Q: What does PBEsol give for the Pt-Mg compound Pt3Mg [Pm-3m, cubic]?
A: The E_f is -0.57 eV atom⁻¹.
In experiments on it, the formation enthalpy is -178 kJ/mol (at 298 K, by solution calorimetry).

Q: What does vdW-DF2 give for CuSn [P6/mmm]?
A: The mean atomic volume is 22.8 Å³/atom.
Measurements on CuSn (P63/mmc) find a volume of 19.33 Å³/atom (diffraction).

Task: estimate the PBEsol result for Ba2ZnO2BrCl [Cm, monoclinic].
Answer: static dielectric constant ε_0 12.8

Task: estimate the GFN1-xTB (tight binding) result for ruthenium oxide [Pa-3, cubic].
Answer: frequency of the lowest Γ-point optical mode (negative values denote imaginary frequencies) 151.9 cm⁻¹

Task: estimate the BEEF-vdW result for HfZrCo2Zn [C2].
Answer: density of states within about 0.4 eV of the Fermi energy 0.907 states/eV per atom

Q: What does r2SCAN give for Al3AsSb2 [Imm2]?
A: The frequency of the lowest Γ-point optical mode (negative values denote imaginary frequencies) is 71.93 cm⁻¹, the orientation-averaged phonon thermal conductivity at 300 K is 43.95 W/m-K and the directionally averaged lattice thermal conductivity at 300 K without isotope scattering is 45.36 W/m-K.

Task: estimate the rSCAN result for ZrNiP (zirconium nickel phosphide) [P-6m2, hexagonal].
Answer: mean atomic volume 14.7 Å³/atom

Q: What does HSE06 give for Hg4SSe2Te [C2/m]?
A: The density of states within about 0.2 eV of the Fermi energy is 0.281 states/eV per atom.

Q: What does PBEsol give for ZnCdSn3O8 (zinc cadmium tin oxide) [Cm, monoclinic] (+1.5% strain along [010], no Poisson relaxation) (remark: doubtful)?
A: The static dielectric constant ε_0 is 12.3.

Q: What does r2SCAN give for CoNiO3 [R-3]?
A: The calculated band gap is 0.00 eV.

Q: What does r2SCAN give for In3Ga2As5 (indium gallium arsenide) [R3m, rhombohedral] (+3% (0001) biaxial strain)?
A: The frequency of the lowest Γ-point optical mode (negative values denote imaginary frequencies) is 35.22 cm⁻¹.

Task: estimate the r2SCAN result for LaHfGe (lanthanum hafnium germanide) [P4/nmm, tetragonal] (remark: doubtful: two programs disagree under PBEsol).
Answer: ρ_0 × λ (∥ c) 39.47 10⁻¹⁶ Ω m²